Calculated properties

Al$_{2}$NbNi (space group P4/mmm, No. 123) / r2SCAN / average DOS within approximately ±0.2 eV of the Fermi level: 0.538 states/eV per atom / mean carrier speed at the Fermi energy: 4.209 10⁵ m/s / G$_{Hill}$: 90.22 GPa / VRH Young's modulus: 227.9 GPa / C11: 260.4 GPa / C12: 108.3 GPa
Nb3AlC (space group Pm-3m) / HSE06 / average DOS within approximately ±0.2 eV of the Fermi level: 0.913 states/eV per atom
AlInPd$_{2}$ (space group Fm$\bar{3}$m, No. 225) / PBEsol / average DOS within approximately ±0.2 eV of the Fermi level: 0.321 states/eV per atom / mean carrier speed at the Fermi energy: 10.64 10⁵ m/s / G$_{Hill}$: 30.60 GPa / VRH Young's modulus: 86.10 GPa / C11: 176.8 GPa / C12: 142.8 GPa
AuRuMo (space group I4mm, No. 107) / r2SCAN / average DOS within approximately ±0.2 eV of the Fermi level: 0.854 states/eV per atom / mean carrier speed at the Fermi energy: 2.580 10⁵ m/s
sodium auride (space group Cmcm, No. 63) / PBEsol / average DOS within approximately ±0.2 eV of the Fermi level: 0.244 states/eV per atom / mean carrier speed at the Fermi energy: 10.90 10⁵ m/s
MnAg2 (space group P4/nmm) / PBEsol (remark: not the ground state) / average DOS within approximately ±0.2 eV of the Fermi level: 0.454 states/eV per atom / G$_{Hill}$: 47.49 GPa / VRH Young's modulus: 125.8 GPa / C11: 201.4 GPa / C12: 61.00 GPa / C13: 101.5 GPa
manganese aluminum (space group P4/mmm, No. 123), under 10 GPa pressure / HSE06 / average DOS within approximately ±0.2 eV of the Fermi level: 0.301 states/eV per atom / spin polarization near E$_{F}$: -42.09 % / max. atomic spin moment m$_{s}$: 3.673 μB [experiment: MnAl (τ, P4/mmm) at ambient pressure: ordered moment 1.94 μB (for Mn)]
GaSc$_{4}$C$_{2}$Sb (space group P$\bar{6}$m2, No. 187) / r2SCAN+D3(BJ)-ATM+SOC / average DOS within approximately ±0.2 eV of the Fermi level: 0.264 states/eV per atom
AgCdScY (space group P4mm, No. 99) / WC / average DOS within approximately ±0.2 eV of the Fermi level: 0.993 states/eV per atom / mean carrier speed at the Fermi energy: 2.900 10⁵ m/s
IrV (space group P4/mmm, No. 123), lattice fixed to that of VNi / WC+SOC / average DOS within approximately ±0.2 eV of the Fermi level: 0.935 states/eV per atom / mean carrier speed at the Fermi energy: 5.609 10⁵ m/s
InPt$_{2}$Mg (space group Fm$\bar{3}$m, No. 225) / LDA (VWN) / average DOS within approximately ±0.2 eV of the Fermi level: 0.405 states/eV per atom / mean carrier speed at the Fermi energy: 8.889 10⁵ m/s
SrMnGe (space group P4/nmm) / AM05 / average DOS within approximately ±0.2 eV of the Fermi level: 0.679 states/eV per atom / spin polarization near E$_{F}$: -31.53 % / max. atomic spin moment m$_{s}$: 2.265 μB [experiment: ordered moment 3.29 μB (powder, for Mn, neutron diffraction)]
RhCu2Al (space group F-43m) / r2SCAN / average DOS within approximately ±0.2 eV of the Fermi level: 0.413 states/eV per atom / mean carrier speed at the Fermi energy: 6.818 10⁵ m/s / direction-averaged Drude plasma frequency: 6.894 eV / directionally averaged resistivity–mean free path product: 8.271 10⁻¹⁶ Ω m²
Co$_{2}$CaSiSb (space group I4mm, No. 107) / optB88-vdW / average DOS within approximately ±0.2 eV of the Fermi level: 0.634 states/eV per atom
NiPd$_{2}$RuGe$_{2}$ (space group P$\bar{4}$m2, No. 115), +1% strain applied along the [001] axis / HISS / average DOS within approximately ±0.2 eV of the Fermi level: 0.429 states/eV per atom
Zn$_{4}$AuTa (space group P6/mmm, No. 191) / LDA / average DOS within approximately ±0.2 eV of the Fermi level: 0.374 states/eV per atom
Al$_{2}$Ga$_{2}$N$_{3}$As (space group P3m1, No. 156), under 20 GPa pressure / PBEsol / average DOS within approximately ±0.2 eV of the Fermi level: 0.243 states/eV per atom
CuNiSb$_{2}$ (space group P$\bar{3}$m1, No. 164), (11$\bar{2}$0)-plane biaxial strain: +2%, cell clamped out of plane / SCAN+rVV10 / average DOS within approximately ±0.2 eV of the Fermi level: 0.363 states/eV per atom / mean carrier speed at the Fermi energy: 7.644 10⁵ m/s / E$_{strain}$: 8.887 meV/atom / direction-averaged in-plane stress σ$_{ip}$ (positive for tension): 4.217 GPa
A15 AuNb$_{3}$, +1% biaxial strain parallel to (110) / PBEsol / average DOS within approximately ±0.2 eV of the Fermi level: 1.401 states/eV per atom / E$_{strain}$: 3.037 meV/atom / direction-averaged in-plane stress σ$_{ip}$ (positive for tension): 2.764 GPa
AgBS$_{2}$ (space group C2/m, No. 12) / r2SCAN / average DOS within approximately ±0.2 eV of the Fermi level: 0.328 states/eV per atom
Zr2CrAu (space group Fm-3m), on the lattice of Zr2MoAu / PBEsol / average DOS within approximately ±0.2 eV of the Fermi level: 1.054 states/eV per atom / mean carrier speed at the Fermi energy: 2.775 10⁵ m/s / max. atomic spin moment m$_{s}$: 0.000 μB
Hf2CrMn2Fe (space group C2/m) / r2SCAN+rVV10 (remark: doubtful) / average DOS within approximately ±0.2 eV of the Fermi level: 0.609 states/eV per atom / spin polarization near E$_{F}$: 34.01 % / max. atomic spin moment m$_{s}$: 2.805 μB
Pt$_{3}$Si (space group Pm$\bar{3}$m, No. 221) / PBEsol / average DOS within approximately ±0.2 eV of the Fermi level: 0.366 states/eV per atom / mean carrier speed at the Fermi energy: 3.313 10⁵ m/s / direction-averaged Drude plasma frequency: 2.827 eV / directionally averaged resistivity–mean free path product: 22.82 10⁻¹⁶ Ω m²
Hf$_{4}$SiC$_{2}$As (space group P$\bar{6}$m2, No. 187), lattice fixed to that of Ti$_{4}$SiC$_{2}$As / HSE06 / average DOS within approximately ±0.2 eV of the Fermi level: 0.244 states/eV per atom